Calculated properties

When trigonal AsS$_{2}$ in P$\bar{3}$m1 is calculated with rev-vdW-DF2, the average volume per atom is 20.2 Å³ per atom.
When cubic MgZn$_{3}$ in Pm$\bar{3}$m is calculated with r2SCAN meta-GGA, the average volume per atom is 15.7 Å³ per atom.
We ran r2SCAN+rVV10 on (SF3)(BF4) in P63mc and found that its average volume per atom is 15.4 Å³ per atom. In the lab, (SF3)(BF4) (Pnma) shows a volume of 13.77 Å³/atom (diffraction).
When cubic Laves phase GdCo$_{2}$ is calculated with r2SCAN meta-GGA, the average volume per atom is 15.6 Å³ per atom.